Computed values

Ca$_3$V$_2$O$_8$ (C2/m) by r2SCAN => E$_{form}$ -3.08 eV/atom; vs lab value: Ca3V2O8 (R3c): formation enthalpy = -3780 kJ/mol (298 K, thermochemical tables)
NbCrGe (P$\bar{6}$2m), no spin by r²SCAN+rVV10 => E$_{form}$ -0.25 eV/atom